Within PBEsol, Ni3Ag2Cu2 (space group C2/m) (on the lattice of Pd3Ag2Cu2) is found to have a density of states within about 0.2 eV of the Fermi level of 1.203 states/eV per atom, a spin polarisation near the Fermi level of -39.80 %, a shear modulus (Hill average) of 29.19 GPa, a Young's modulus (Hill average) of 77.33 GPa, a largest spin moment on one atom of 0.197 μB and a Poisson's ratio (Hill average) of 0.324.
Fe2CoAlC (space group P4/mmm) was studied in HSE06, where its density of states within about 0.2 eV of the Fermi level equals 0.317 states/eV per atom, its spin polarisation near the Fermi level equals -16.16 % and its largest spin moment on one atom equals 2.556 μB.
Within r2SCAN, CoCu3 (space group Cmmm) (at the lattice parameters of CoPt3) is found to have a density of states within about 0.2 eV of the Fermi level of 0.424 states/eV per atom, a mean Fermi velocity of 6.210 10⁵ m/s, a spin polarisation near the Fermi level of -23.26 %, a largest spin moment on one atom of 2.046 μB and an orbital moment of the most magnetic element of 0.092 μB.
Within PBEsol, HfRh5 (space group Cmmm) (+1% biaxial strain in the (001) plane, other dimensions held) is found to have a density of states within about 0.2 eV of the Fermi level of 1.180 states/eV per atom, an energy relative to the unstrained cell of 5.137 meV/atom and a mean in-plane stress, positive in tension of 5.460 GPa.
TeO2Cl2 (space group P4/mmm) was studied in PBEsol+D3, where its density of states within about 0.2 eV of the Fermi level equals 0.099 states/eV per atom.
Within PBEsol, CoNiGe2 (space group P21/m) is found to have a density of states within about 0.2 eV of the Fermi level of 0.559 states/eV per atom.
MgCuAgZn6 (space group Cm) (under biaxial strain of +0.75% in the (010) plane) was studied in r2SCAN, where its density of states within about 0.2 eV of the Fermi level equals 0.251 states/eV per atom, its energy relative to the unstrained cell equals 0.746 meV/atom and its mean in-plane stress, positive in tension equals 0.948 GPa.
Within PBEsol, ZrTiSn2Se2 (space group P4mm) is found to have a density of states within about 0.2 eV of the Fermi level of 0.410 states/eV per atom.
Within BEEF-vdW, LaMnGe (space group P4/nmm) (-1% uniaxial strain along [001]) is found to have a density of states within about 0.2 eV of the Fermi level of 0.874 states/eV per atom, a spin polarisation near the Fermi level of -65.30 %, a largest spin moment on one atom of 2.191 μB, an energy relative to the unstrained cell of 0.386 meV/atom and a uniaxial stress, positive in tension of -0.371 GPa. In the lab, unstrained LaMnGe (P4/nmm) shows an ordered moment of 2.41 μB (for Mn, 280 K, neutron powder diffraction).
CoNiSi2 (space group P2_1) (shear strain of +3.6% between the [010] and [001] directions) was studied in rSCAN, where its density of states within about 0.2 eV of the Fermi level equals 0.390 states/eV per atom.
Within r2SCAN+D3(BJ)-ATM+SOC, V2GaC (space group P6_3/mmc) (under biaxial strain of -1% in the (0001) plane) is found to have a density of states within about 0.2 eV of the Fermi level of 0.557 states/eV per atom, an energy relative to the unstrained cell of 2.523 meV/atom and a mean in-plane stress, positive in tension of -3.504 GPa.
Ti2CrZn (space group P4/mmm) was studied in WC, where its density of states within about 0.2 eV of the Fermi level equals 0.990 states/eV per atom and its mean Fermi velocity equals 2.749 10⁵ m/s.
Sc4FeAl3 (space group P4/mmm) ((001) plane strained biaxially by +2.4%, remaining dimensions unchanged) was studied in r2SCAN, where its density of states within about 0.2 eV of the Fermi level equals 0.328 states/eV per atom and its mean in-plane stress, positive in tension equals 4.505 GPa.
Sc3RuIr2Al3 (space group P-62m) was studied in vdW-DF3-opt1 (remark: doubtful), where its density of states within about 0.2 eV of the Fermi level equals 0.773 states/eV per atom.
Within TPSS, chromium monosilicide (CrSi) (space group P2_13) (under biaxial strain of +1.5% in the (110) plane) (remark: doubtful: the average over energy may be far from the value at the Fermi level itself, and can even change the other way) is found to have a density of states within about 0.2 eV of the Fermi level of 1.071 states/eV per atom.
bismuth monotelluride (BiTe) (space group Fm-3m) ((001) plane strained biaxially by +1.5%, remaining dimensions unchanged) was studied in OFR2, where its density of states within about 0.2 eV of the Fermi level equals 0.818 states/eV per atom, its mean Fermi velocity equals 11.26 10⁵ m/s, its energy relative to the unstrained cell equals 6.527 meV/atom and its mean in-plane stress, positive in tension equals 1.995 GPa.
TaMo3 (space group Immm) was studied in optB88-vdW, where its density of states within about 0.2 eV of the Fermi level equals 0.491 states/eV per atom and its mean Fermi velocity equals 7.458 10⁵ m/s.
Within HSE06, LaCdGa (space group P6_3/mmc) is found to have a density of states within about 0.2 eV of the Fermi level of 0.411 states/eV per atom.
hexagonal close-packed aluminium was studied in HSE06, where its density of states within about 0.2 eV of the Fermi level equals 0.364 states/eV per atom and its mean Fermi velocity equals 16.93 10⁵ m/s.
Within rSCAN, Hg2ZnTe3 (space group P-3m1) (remark: doubtful) is found to have a density of states within about 0.2 eV of the Fermi level of 0.481 states/eV per atom.
Within LAK, SbTeO (space group I4/mmm) is found to have a density of states within about 0.2 eV of the Fermi level of 0.147 states/eV per atom.
Within PBEsol, PtAl5 (space group P-3m1) is found to have a density of states within about 0.2 eV of the Fermi level of 0.382 states/eV per atom.
Y2Pt4PbGa (space group P-3m1) was studied in SCAN, where its density of states within about 0.2 eV of the Fermi level equals 0.536 states/eV per atom.
Pt5LiAg2 (space group I4/mmm) (under biaxial strain of -3% in the (001) plane) was studied in PBEsol, where its density of states within about 0.2 eV of the Fermi level equals 0.652 states/eV per atom, its energy relative to the unstrained cell equals 25.75 meV/atom and its mean in-plane stress, positive in tension equals -9.589 GPa.